Calculated properties

Calculations on zinc sulphide [P3m1] with PET-MAD-S 1.6+D3(BJ) (machine-learned potential) yield an average volume per atom of 19.3 Å3/atom. Experimentally, ZnS (P63mc) has a volume of 19.81 Å³/atom (diffraction).

With r²SCAN, we obtain for HfNb3C2N2 [P-6m2] an average volume per atom of 11.2 Å3/atom.

Calculations on InHgAsS3 [Cc] with PET-MAD-S 1.6 (machine-learned potential) yield an average volume per atom of 25.4 Å3/atom.

Calculations on H4Pb2CuO4Cl2 [P4mm] (+2% biaxial strain in the (001) plane) with PBEsol yield an average volume per atom of 14.6 Å3/atom. In experiments on unstrained H4Pb2CuO4Cl2 (P4mm), the volume is 14.63 Å³/atom (diffraction).

With PBE, we obtain for ordered In0.4Ga0.6P [C2] an average volume per atom of 22.9 Å3/atom.

Calculations on HfTi2V3N6 [C2/m] (-2% uniaxial strain along [001]) with PBEsol yield an average volume per atom of 9.1 Å3/atom.

With rigid-ion Morse (force field), we obtain for ZrTiO4 [Cmmm] (+1% biaxial strain in the (001) plane) an average volume per atom of 11.8 Å3/atom.

With PBEsol, we obtain for Ta3Al3C5 [P6_3/mmc] an average volume per atom of 11.0 Å3/atom.

With PBE+D3(BJ), we obtain for NiNbS4 [P-6m2] ((0001) biaxial strain, ε = +1.2%) an average volume per atom of 18.0 Å3/atom.

With MACE-MPA-0+D3(BJ) (machine-learned potential), we obtain for trigonal tellurium ((0001) biaxial strain, ε = +2%) (remark: doubtful: it relaxed to a cell whose proportions differ from the given one's by over 8%) an average volume per atom of 31.0 Å3/atom. In the lab, unstrained Te (P3121) shows a volume of 33.94 Å³/atom (diffraction).

Calculations on ordered W0.5Mo0.5SSe [P-6m2] ((0001) biaxial strain, ε = -1.5%) with GFN1-xTB (tight binding) yield an average volume per atom of 17.7 Å3/atom.

Calculations on ordered W0.875Mo0.125 [C2/m] ((001) biaxial strain, ε = +0.5%) with EAM (force field) yield an average volume per atom of 16.0 Å3/atom.

With PET-MAD-S 1.6 (machine-learned potential), we obtain for IrRh2 [P-3m1] ((0001) biaxial strain, ε = -2.4%) an average volume per atom of 13.4 Å3/atom.

Calculations on potassium hexafluoroarsenate [R-3] with PBE (remark: doubtful) yield an average volume per atom of 18.1 Å3/atom. As measured, KAsF6 (R-3m) has a volume of 14.11 Å³/atom (diffraction).

With PBEsol, we obtain for Fe4PtNi3 [C2/m] (+1% biaxial strain in the (001) plane) an average volume per atom of 11.7 Å3/atom.

Calculations on VAlO3 [R3c] (spins ferromagnetic) with PBE yield an average volume per atom of 9.5 Å3/atom.

With vdW-DF-C09, we obtain for KLi2AuO2 [Imm2] (remark: doubtful: it relaxed to a cell whose proportions differ from the given one's by over 8%) an average volume per atom of 14.6 Å3/atom.

With r²SCAN, we obtain for Li2AgAl [Fm-3m] an average volume per atom of 15.2 Å3/atom. Measurements on Li2AgAl (F-43m) find a volume of 16.00 Å³/atom (diffraction).

With PW91, we obtain for R-niobium(V) oxide (+2% axial strain in the [100] direction) an average volume per atom of 14.8 Å3/atom. As measured, unstrained Nb2O5 (C2/m) has a volume of 14.64 Å³/atom (diffraction).

With PBE, we obtain for Li5NbO5 [C2/m] an average volume per atom of 9.9 Å3/atom.

With MACE-MPA-0 (machine-learned potential), we obtain for InAgO [Cmme] an average volume per atom of 20.3 Å3/atom.

Calculations on CuCrAsBr [R3m] with PBE yield an average volume per atom of 20.6 Å3/atom.

With PBE, we obtain for TaNb2N3 [P-6m2] an average volume per atom of 10.9 Å3/atom.

With PBEsol, we obtain for HfWTi2O8 [C222] ((001) biaxial strain, ε = +2%) an average volume per atom of 12.5 Å3/atom.

With rVV10, we obtain for ordered PbS0.5Te0.25Se0.25 [Pm] an average volume per atom of 30.9 Å3/atom.

Calculations on GePbCSn [P3m1] ((0001) biaxial strain, ε = +3%) with PET-OMat-S (machine-learned potential) yield an average volume per atom of 25.8 Å3/atom.

Calculations on Ta3VN4O4 [Cm] (+3% uniaxial strain along [010]) with PBEsol yield an average volume per atom of 13.0 Å3/atom.

Calculations on ordered W0.25Mo0.75S2 [Pmm2] (at 4.5 gigapascals) with PET-OMAD-S+D3(BJ) (machine-learned potential) yield an average volume per atom of 15.5 Å3/atom.

With RPBE, we obtain for MgSi3 [P-6m2] an average volume per atom of 16.9 Å3/atom.

With PBEsol, we obtain for MnFeNi2 [Pmm2] (-1.2% axial strain in the [100] direction) an average volume per atom of 10.5 Å3/atom.

With PET-OMat-S (machine-learned potential), we obtain for InGaAlAs3 [P3m1] an average volume per atom of 25.6 Å3/atom.

With r²SCAN, we obtain for lead carbonate [R3m] an average volume per atom of 12.9 Å3/atom. In experiments on PbCO3 (Pnma), the volume is 13.50 Å³/atom (diffraction).